Computed values

| compound | symmetry | system | observed | theory | remark | εs |
|---|---|---|---|---|---|---|
| hexagonal rubidium bromide (RbBr) | P6_3/mmc | - | RbBr (Fm-3m): static permittivity = 4.83 (300 K) | PBEsol | - | 5.3 |
| triclinic LaYO4 | P1 | (010) plane strained biaxially by +4.5% | - | PBEsol | - | 18.2 |
| triclinic Li2HgCl3I | P1 | - | - | PBEsol | - | 7.2 |
| monoclinic Rb2NaGaI4 | P2/m | P = 1 GPa | - | r²SCAN | - | 9.2 |
| orthorhombic NaCd2GaSe2S2 | Fmm2 | - | - | PBEsol | - | 9.4 |
| Ruddlesden-Popper barium orthostannate | - | - | - | r²SCAN | - | 17.3 |
| monoclinic CsKAuAs | P2_1/m | P = 2 GPa | - | r²SCAN | doubtful | 10.5 |
| orthorhombic magnesium silicon nitride | Pna2_1 | [100] axis strained uniaxially by +2.4% | unstrained MgSiN2 (Pna21): static permittivity = 9.5 (powder) | PBEsol | - | 8.9 |
| trigonal Ba2Zn2O2SeTe | P3m1 | - | - | PBEsol | doubtful | 12.2 |
| NaTl2TaO4 | Cm | - | - | PBEsol | - | 15.1 |
| monoclinic Y4Te3SeF4 | Cm | - | - | PBEsol | doubtful | 22.6 |
| Al5P2AsN2 | I-4m2 | at 1.5 GPa | - | LDA | - | 12.4 |